First-principles data

Calculations on Gd2CuO4 (space group I4/mmm) with revPBE yield an a-axis length of 3.936 Å and a unit cell dimension c of 12.080 Å. As measured, it has a = 3.892, c = 11.878 Å (295 K, X-ray diffraction).
With r2SCAN+rVV10, we obtain for cubanite (CuFe2S3) (space group Pnma) an a-axis length of 6.191 Å, a b-axis length of 10.968 Å and a unit cell dimension c of 6.396 Å. In the lab, it shows a = 6.22, b = 11.1, c = 6.46 Å (diffraction, on the paper's own axes).
With r2SCAN+rVV10, we obtain for roquesite (InCuS2) an a-axis length of 5.495 Å and a unit cell dimension c of 11.094 Å. As measured, it has a = 5.51, c = 11.06 Å (experimental value quoted from Hahn et al.).
With HSEsol, we obtain for ZnNa2Ge2Se6 (space group #140) an a-axis length of 7.765 Å and a unit cell dimension c of 18.689 Å. Measurements on it find a = 7.757, c = 18.734 Å (293 K, diffraction).
With BLYP, we obtain for NiGd (space group #63) an a-axis length of 3.841 Å, a b-axis length of 10.546 Å and a unit cell dimension c of 4.260 Å. Experiment gives it a = 3.764, b = 10.329, c = 4.242 Å (diffraction, on the paper's own axes).
With r2SCAN+rVV10, we obtain for Eu3Sb4S9 (space group #62) an a-axis length of 16.252 Å, a b-axis length of 3.993 Å and a unit cell dimension c of 23.639 Å. Experiment gives Eu3Sb4S9 (Pnma) a = 16.495, b = 4.031, c = 23.843 Å (diffraction, on the paper's own axes).
Calculations on VDyO4 (space group #141) with B3LYP yield an a-axis length of 7.182 Å and a unit cell dimension c of 6.318 Å. In the lab, it shows a = 7.148, c = 6.308 Å (powder).
Calculations on Eu3S4 (space group #220) with r2SCAN meta-GGA yield an a-axis length of 8.582 Å. Experiment gives it a = 8.537 Å (Th3P4 type).
With r2SCAN+rVV10, we obtain for ZnSm2BaO5 (space group #62) an a-axis length of 12.512 Å, a b-axis length of 5.789 Å and a unit cell dimension c of 7.170 Å. As measured, it has a = 12.592, b = 5.815, c = 7.207 Å (diffraction, on the paper's own axes).
With r2SCAN+rVV10, we obtain for CaTe2O5 (space group #14) an a-axis length of 9.366 Å, a b-axis length of 5.649 Å, a unit cell dimension c of 11.037 Å and a crystallographic angle β of 115.16 deg.
Calculations on fluorite-type LuH2 (space group #225) with PBE0 yield an a-axis length of 5.025 Å. In experiments on LuH2 (Fm-3m), a = 5.036 Å (face-centred cubic (fluorite type), powder, X-ray diffraction refinement).
Calculations on MoNa3O4Cl (space group #129) with DFT-LDA yield an a-axis length of 7.313 Å and a unit cell dimension c of 5.189 Å. As measured, it has a = 7.494, c = 5.341 Å (296 K, diffraction).
With GGA-PBEsol, we obtain for AuHf2 (space group #139) an a-axis length of 3.206 Å and a unit cell dimension c of 11.547 Å. In the lab, it shows a = 3.231, c = 11.606 Å (C11b).
Calculations on demicheleite-(Cl) (BiSCl) (space group #62) with r2SCAN0 yield an a-axis length of 7.775 Å, a b-axis length of 3.987 Å and a unit cell dimension c of 10.478 Å. In experiments on BiSCl (Pnma), a = 7.751, b = 3.995, c = 9.992 Å (diffraction, on the paper's own axes).
Calculations on farringtonite (Mg3P2O8) with r2SCAN meta-GGA yield an a-axis length of 5.078 Å, a b-axis length of 8.190 Å and a unit cell dimension c of 8.833 Å. Experiment gives Mg3P2O8 (P21/c) a = 5.07 Å (Weissenberg photographs, on the paper's own axes).
With GGA-PBE, we obtain for β-K2SO4-type Ba2SiO4 an a-axis length of 7.552 Å, a b-axis length of 5.862 Å and a unit cell dimension c of 10.385 Å. In the lab, it shows a = 7.507, b = 5.811, c = 10.22 Å (powder XRD, on the paper's own axes).
Calculations on Ho2Ba3P4S16 (space group #60) with HSE06 hybrid DFT yield an a-axis length of 19.318 Å, a b-axis length of 10.377 Å and a unit cell dimension c of 12.704 Å. As measured, it has a = 19.088, b = 10.248, c = 12.565 Å (293 K, diffraction, on the paper's own axes).
With revPBE+D3, we obtain for IrSb3 (space group Im-3) an a-axis length of 9.245 Å. In experiments on it, a = 9.253 Å.
With OFR2, we obtain for fcc Au an a-axis length of 4.097 Å. As measured, it has a = 4.08 Å (fcc).
Calculations on chalcopyrite GaAgS2 with RPBE yield an a-axis length of 5.872 Å and a unit cell dimension c of 10.713 Å. In the lab, it shows a = 5.763, c = 10.313 Å (single crystal, 298 K, X-ray diffraction).
With RPBE, we obtain for wurtzite AlN an a-axis length of 3.149 Å and a unit cell dimension c of 5.050 Å. In experiments on AlN (P63mc), a = 3.11, c = 4.975 Å (hcp).
With HSE06+D3, we obtain for V2Ag4O7 (space group #61) an a-axis length of 10.728 Å, a b-axis length of 13.985 Å and a unit cell dimension c of 18.599 Å.
Calculations on orthorhombic SiP with r2SCAN-L yield an a-axis length of 3.518 Å, a b-axis length of 20.531 Å and a unit cell dimension c of 14.353 Å. Experiment gives it a = 3.526, b = 20.563, c = 13.666 Å (293 K, diffraction, on the paper's own axes).
With revPBE, we obtain for Mo3Sb7 (space group Im-3m) an a-axis length of 9.704 Å. In the lab, it shows a = 9.559 Å (cubic Ir3Ge7-type, single crystal, X-ray diffraction).
Calculations on wolframite-type WFeO4 with PBE+D3 (remark: D3 may have made this false) yield an a-axis length of 4.706 Å, a b-axis length of 5.722 Å, a unit cell dimension c of 4.971 Å and a crystallographic angle β of 89.26 deg. Experimentally, it has a = 4.742, b = 5.716, c = 4.971 Å (single crystal, 300 K, single-crystal XRD, on the paper's own axes).
With revPBE, we obtain for Sn2Rh (space group #140) an a-axis length of 6.530 Å and a unit cell dimension c of 5.791 Å. In the lab, it shows a = 6.4, c = 5.64 Å (C16, above 500 C form).
Calculations on Sm2Ti2O5S2 (space group I4/mmm) with rev-vdW-DF2 yield an a-axis length of 3.818 Å and a unit cell dimension c of 23.075 Å. Experiment gives Sm2Ti2O5S2 (I4/mmm) a = 3.819, c = 22.964 Å (diffraction).
With vdW-DF2, we obtain for 2H-WSe2 an a-axis length of 3.440 Å and a unit cell dimension c of 13.726 Å. Experimentally, it has a = 3.28 Å.
With r2SCAN0, we obtain for Ga4Mn (space group #229) an a-axis length of 5.657 Å. In experiments on it, a = 5.596 Å (cubic PtHg4 type, 300 K, powder X-ray diffraction).
With BLYP, we obtain for Fe3Y (space group #166) an a-axis length of 5.170 Å and a unit cell dimension c of 24.553 Å. Experiment gives Fe3Y (R-3m) a = 5.133, c = 24.6 Å (PuNi3 type).
With rVV10, we obtain for TlSe-type InTlTe2 an a-axis length of 8.664 Å and a unit cell dimension c of 7.343 Å. As measured, it has a = 8.478, c = 7.186 Å (diffraction).
Calculations on CsCl-type AuEr with revPBE yield an a-axis length of 3.594 Å. Experimentally, it has a = 3.535 Å (diffraction).